scandium nickel silicide (ScNi4Si) in Cccm, No. 66, (0 1 1)-oriented surface, spin-paired calculation
functional: r2SCAN
E_surf: 2.20 J m-2

cesium niobium antimonide (Cs2Nb3Sb3) in P-6m2, No. 187
functional: HSE06
computed band gap E_g: 0.00 eV

magnesium cadmium zinc telluride (Mg2CdZnTe4) in I-4, No. 82
functional: HSE06
computed direct gap E_g^dir: 2.53 eV
computed band-gap energy (incl. SOC): 2.23 eV

HgMnTe3O12 in P21/c, No. 14
functional: r²SCAN+U
remark: the magnetic order is undecided
maximum magnetic moment on an individual atom: 2.58 μ_B
saturation magnetisation μ_0M_s: 0.15 T
FM stabilisation energy against the most favourable competing order: 0.0 meV per magnetic atom

SnVO3(PO4) in P-1
functional: HSE06
computed direct gap E_g^dir: 5.04 eV
computed band-gap energy (incl. SOC): 4.94 eV

RbY21Ni14Si14Cl14 in P-6, No. 174
functional: r²SCAN+rVV10
net magnetic moment μ: 0.00 Bohr magnetons per atom

silver gallium selenide (AgGaSe2) in P-4m2, No. 115, (1 1 3)-oriented surface
functional: r²SCAN+rVV10
E_surf: 0.49 J m-2

InNbN2 in P63/mmc
functional: r2SCAN
crystal density: 8.48 g cm⁻³
decomposition energy ΔE_d (compound minus competing phases): 257 meV atom⁻¹
atomisation energy per atom: 5.08 eV/atom

lutetium yttrium oxide (Lu3YO6) in Ia-3, No. 206
functional: r2SCAN
crystal density: 8.34 g cm⁻³
decomposition energy ΔE_d (compound minus competing phases): 1 meV atom⁻¹
atomisation energy per atom: 7.28 eV/atom

B3 AgCl
functional: HSE06
computed band gap E_g: 2.68 eV
measured: AgCl (Fm-3m): band gap = 3.0 eV

potassium yttrium oxide (KYO2) in R-3m, No. 166, (0001)-oriented surface
functional: band alignment in G0W0 (on r²SCAN's bands)
G0W0 ionization potential: 2.99 eV
electron affinity from one-shot GW: -3.56 eV

mercury cadmium telluride (Hg5Cd41Te) in P3, No. 143
functional: r²SCAN+rVV10
net magnetic moment μ: 0.00 Bohr magnetons per atom